Simulation summary

CuAg3In2 (space group P2/m) / GGA-PBEsol (remark: doubtful: it relaxed to a cell whose proportions differ from the given one's by over 8%; without LO-TO splitting) / highest zone-center phonon: 161 cm⁻¹
orthorhombic molybdenum nickel boride / MACE-MPA-0 (machine-learned potential) / volume: 10.3 Å³ per atom; vs experiment: volume 10.23 Å³/atom (diffraction)
AuRhZnZr (space group I-4m2, tetragonal) / MACE-MPA-0 (machine-learned potential) / elastic constant C44: 62.57 GPa / Poisson's ratio (Hill average): 0.373
Ba2S6TiZr (space group Fm-3m, cubic) / HSE / electron effective mass: 0.25 electron masses